Simulation summary

## α-GaN, +2.4% isotropic strain within the (11-20) plane
Stillinger-Weber (force field) results
volume: 11.8 A^3/atom
measured: unstrained GaN (P63mc): volume 11.52 Å³/atom (diffraction)

## trigonal ordered In₀.₂₅Al₀.₇₅N [No. 156], -3.6% axial strain in the [0001] direction
DFT (PBEsol) results
average transverse strain: 0.979 %

## trigonal InAl₅As₆ [No. 157]
DFT (PBE) results
crystal density: 3.963 g/cc
mean distance to the closest neighbouring atom: 2.493 Å
lattice constant a: 7.090 Å
c: 6.731 Å
mean first-shell distance at the As site: 2.508 Å

## hcp Sc
MACE-MPA-0 (machine-learned potential) results
volume: 24.3 A^3/atom
measured: volume 24.97 Å³/atom (diffraction)

## Mg3PAs [Pmm2], +2% biaxial strain in the (001) plane
PBE+D3 results
E_strain: 6.666 meV atom⁻¹
average in-plane stress (tensile positive): 2.192 GPa

## monoclinic MnPS₃ [No. 12]
rev-vdW-DF2 results
maximum local spin moment: 1.987 μB
measured: ordered moment 4.43 μB (monoclinic layered, antiferromagnetic, for Mn, neutron powder diffraction)

## monoclinic CSn₂N₄ [No. 6]
PET-MAD-S 1.6 (machine-learned potential) results
frequency of the lowest Γ-point optical mode (negative values denote imaginary frequencies): -681.2 cm⁻¹

## monoclinic In₃Ga₃NSb₅ [No. 8]
DFT (PBE) results
crystal density: 5.591 g/cc
mean distance to the closest neighbouring atom: 2.505 Å
lattice constant a: 14.31 Å
b-axis length: 4.370 Å
c: 12.26 Å
interaxial angle β in the conventional cell: 114.4 degrees

## SnSb2Te4, sheet, +2.4% biaxial strain in its plane
PET-OMAD-S (machine-learned potential) results
frequency of the lowest Γ-point optical mode (negative values denote imaginary frequencies): 30.44 cm⁻¹

## Sc2TaVO8 [I-4]
PBE0 results
computed bandgap: 4.78 eV

## cubic Laves phase HfV₂
revPBE results
remark: without LO-TO splitting
highest Γ-point phonon frequency: 255 cm⁻¹

## Nowotny–Juza LiZnP, (001)-plane biaxial strain: +2%, cell clamped out of plane
DFT (PBEsol) results
frequency of the lowest Γ-point optical mode (negative values denote imaginary frequencies): 216.8 cm⁻¹
mean clamped-ion dielectric constant: 10.24
zero-frequency electronic refractive index (directional average): 3.200

## cubic ordered PbSe₀.₂₅S₀.₇₅ [No. 221], (001)-plane biaxial strain: +2.4%, cell clamped out of plane
PET-OMat-S (machine-learned potential) results
remark: without LO-TO splitting
highest Γ-point phonon frequency: 103 cm⁻¹

## tetragonal NbWAl₆ [No. 123], under an applied pressure of 4 GPa
WC results
electronic DOS in a window of about ±0.2 eV centered on the Fermi energy: 0.442 states/eV per atom

## monoclinic VSnTe₄ [No. 10], +2.25% [100]/[010] shear strain
HSEsol results
net magnetic moment μ: 0.00 μB per atom

## PbF2 [Fm-3m], +1.2% biaxial strain in the (001) plane
DFT (PBEsol) results
harmonic mean of the directional hole effective masses: 3.760 m_0
E_strain: 1.444 meV atom⁻¹
average in-plane stress (tensile positive): 1.415 GPa